{"compound": "Cs2PtHgBr6", "space_group": "I4/mmm", "method": "HSE06", "calculated width of the largest electronic gap close to E_F [eV]": 2.000, "calculated HOMO-LUMO energy gap ΔE_HL [eV]": 2.000}
{"compound": "strontium iridium phosphide (SrIr2P2)", "space_group": "P32", "method": "optB88-vdW", "calculated width of the largest electronic gap close to E_F [eV]": 0.338, "calculated HOMO-LUMO energy gap ΔE_HL [eV]": 0.338}
{"compound": "Lu2Si2O7", "space_group": "P41212", "method": "r2SCAN+D4", "calculated width of the largest electronic gap close to E_F [eV]": 5.850, "calculated HOMO-LUMO energy gap ΔE_HL [eV]": 5.850, "experiment": "Lu2Si2O7 (C2/m): optical gap 7.15 eV (10 K, exciton peak in synchrotron VUV luminescence excitation)"}
{"compound": "Cu2Ga2S3Te", "space_group": "C2", "system": "As(S) (site 1 of 2), 1-in-12 replacement", "method": "r2SCAN", "remark": "doubtful", "calculated width of the largest electronic gap close to E_F [eV]": 0.698}
{"compound": "SrBi2O4", "space_group": "R-3m", "system": "Pb substituting for Bi, 1 in 8", "method": "GW (G₀W₀@r2SCAN)", "calculated width of the largest electronic gap close to E_F [eV]": 1.715, "calculated HOMO-LUMO energy gap ΔE_HL [eV]": 1.011}
{"compound": "H4CdCN2OCl2", "space_group": "P-1", "method": "HSE06+D3(BJ)", "calculated width of the largest electronic gap close to E_F [eV]": 4.945, "calculated HOMO-LUMO energy gap ΔE_HL [eV]": 4.945}
{"compound": "calcium ruthenium oxide (Ca2Ru3O8)", "space_group": "P1", "system": "vanadium at the ruthenium position (site 2 of 3), 1-in-6 replacement", "method": "HSE06", "calculated width of the largest electronic gap close to E_F [eV]": 1.561, "calculated HOMO-LUMO energy gap ΔE_HL [eV]": 1.561, "total spin moment per cell [μ_B]": 5, "largest on-site spin moment [μ_B]": 1.301}
{"compound": "mcbirneyite (Cu3V2O8)", "system": "Ag(Cu) (5-fold site), 1-in-6 replacement", "method": "HSE06", "remark": "doubtful", "calculated width of the largest electronic gap close to E_F [eV]": 1.941, "experiment": "undoped Cu3V2O8 (P-1): band gap 2.18 eV (powder, diffuse reflectance)"}